* GeSb2Se4, 2D form: PBEsol (remark: doubtful) VBM depth below vacuum 4.82 eV
* Mg2CdSnO4 (Pm, #6): r2SCAN calculated VBM–CBM gap 0.82 eV
* LaYCr2O6 (P4/mmm, #123), same cell size and shape as LaYTi2O6: LDA total magnetic moment per atom 0.60 Bohr magnetons per atom
* CoWP (Pnma, #62), 3 GPa: PET-MAD-S 1.6 (machine-learned potential) average volume per atom 11.9 Å³/atom
* Ge2HfZrO6 (R3m, #160): AM05 calculated smallest valence-to-conduction band gap at the same k-point 3.654 eV
* LiBSe2 (P3m1, #156): PBE+D3(BJ) average volume per atom 17.6 Å³/atom
* YNbCu2Si4 (P4mm, #99): optB88-vdW average volume per atom 16.3 Å³/atom
* NbNO (I41md), +3% biaxial strain in the (001) plane: PBE average volume per atom 13.7 Å³/atom; vs experiment: unstrained NbNO (P21/c): volume 10.65 Å³/atom (diffraction)